DFT results

At the MS2 level, HoRh [Pm-3m] (remark: 4f moments left out) shows a magnetic moment per atom of 0.00 μ_B/atom.

According to rVV10, AlB2-type TaB₂ has an E_form of -0.57 eV per atom. When TaB2 (P6/mmm) is measured, the formation enthalpy is -209.2 kJ/mol, or -0.7227 eV/atom (hexagonal, 298 K).

According to HSE06+D3, GdFeO3-type YTiO₃ has a magnetic moment per atom of 0.20 μ_B/atom. Measurements on it find a saturation moment per atom of 0.168 μB (orthorhombic GdFeO3-type perovskite, single crystal, 5 K, SQUID magnetometry).

According to revPBE, B20 MnSi [P213] has a spin moment at the Mn site of 1.01 μB. In experiments on it, the ordered moment is 0.4 μB (B20, for Mn, approximate, low-temperature helical phase).

At the RPBE level, cubic KTaO₃ shows a highest Γ-point phonon frequency including LO-TO splitting of 733 cm-1.

At the DFT-LDA level, epsilon-FeSi [P213] shows an elastic constant C33 of 438 GPa, an elastic constant C44 of 171 GPa and an elastic constant C66 of 171 GPa. As measured, FeSi (P213) has a C44 of 139.2 GPa (single crystal, 6.5 K, ultrasonic pulse-echo).

According to r2SCAN meta-GGA, GdRh [Pm-3m] has an E_form of -0.78 eV per atom. Measurements on it find a formation enthalpy of -0.75 eV/atom (298 K, high temperature calorimetry).

At the vdW-DF-cx level, CaFeSi2O6 [C2/c] (remark: in its own antiferromagnetic order) shows a magnetic moment per atom of 0.00 μ_B/atom.

At the revTPSS level, columbite-type NiNb₂O₆ shows a spin moment at the Ni site of 1.56 μB.

According to r2SCAN meta-GGA, B₆P [R-3m, rhombohedral] has an E_form of -0.33 eV per atom. As measured, B6P (R-3m) has a formation enthalpy of -129.7 kJ/mol, or -0.19204 eV/atom (298 K, from white phosphorus; uncertainty up to 25 kcal/mol; assumed Debye temperature used, vapour equilibrium).

At the BLYP level, 3C-Ag shows a longitudinal sound speed of 3.15 km s⁻¹, a transverse sound velocity v_t of 1.36 km s⁻¹ and a characteristic Debye temperature Θ of 169 K. In experiments on Ag (Fm-3m), the longitudinal speed of sound is 3700 m/s (298 K, approximate typical value), the transverse speed of sound is 1.59 km/s (polycrystal, 293 K) and the Debye temperature is 215 K (representative value).

At the vdW-DF2 level, γ-Ge3N4 [Fd-3m] shows a shear modulus of a randomly oriented polycrystal of 135 GPa, an effective isotropic Young modulus Y of 319 GPa, a polycrystalline Poisson's ratio ν of 0.178, an elastic constant C11 of 278 GPa, an elastic constant C12 of 109 GPa and an elastic constant C13 of 109 GPa. Measurements on it find a shear modulus of 141 GPa (γ, spinel, nanoindentation).

According to r2SCAN0, MgO [Fm-3m, cubic] (r²SCAN-relaxed geometry) has a calculated electronic band gap of 7.88 eV. As measured, it has a band gap of 7.7 eV (rock salt).

At the r2SCAN0 level, ScCl3 [R-3] shows a volume per atom of 27.3 A^3/atom. When ScCl3 (R-3) is measured, the volume is 26.11 Å³/atom (293 K, diffraction).

At the LAK level, K₃YF₆ [P2₁/c, monoclinic] shows a unit-cell edge length a of 6.258 Å, a unit-cell edge length b of 6.552 Å, a unit-cell parameter c of 10.648 Å and an angle β between lattice vectors a and c of 123.87 deg. As measured, it has a = 6.338, b = 6.543 Å (single crystal, single-crystal X-ray diffraction, on the paper's own axes).

According to DFT (PBE), Li2WO3(TeO3) [P21/c] has a volume per atom of 12.7 A^3/atom. When Li2WO3(TeO3) (P21/c) is measured, the volume is 12.21 Å³/atom (293 K, diffraction).